DFT results

Na2GeO3 (No. 36) | DFT (PBE) | elastic shear modulus: 27.5 GPa | E: 70 GPa
ScNiGa (Pnma) | r2SCAN meta-GGA | elastic shear modulus: 31 GPa | E: 87 GPa
Mn2F5 (No. 2) | r2SCAN+U | elastic shear modulus: 30 GPa | E: 78 GPa
NbN (Fm-3m) | r2SCAN meta-GGA | elastic shear modulus: 131 GPa | E: 347 GPa [experimental value: shear modulus = 165 GPa (Voigt average of elastic constants measured by neutron scattering), Young's modulus = 360 GPa (cubic, 298 K)]
VSiN2 (No. 166) | r2SCAN meta-GGA | elastic shear modulus: 228 GPa | E: 533 GPa
K2CdSnTe4 (I-42m) | r2SCAN meta-GGA | elastic shear modulus: 11 GPa | E: 28 GPa
Sc2Ni2Sb (No. 127) | r2SCAN meta-GGA | elastic shear modulus: 37 GPa | E: 101 GPa
Ni5ZnAl2 (No. 25) | r2SCAN meta-GGA | elastic shear modulus: 58 GPa | E: 158 GPa
K2UO4 (No. 139) | r2SCAN+rVV10 | elastic shear modulus: 31 GPa | E: 81 GPa
NaAg3S2 (No. 12) | r2SCAN+rVV10 | elastic shear modulus: 11 GPa | E: 30 GPa
NaIO4 (No. 152) | DFT (PBE) | elastic shear modulus: 1.3 GPa | E: 4 GPa
Ti5SnS4 (No. 187) | DFT (PBE) | elastic shear modulus: 80 GPa | E: 197 GPa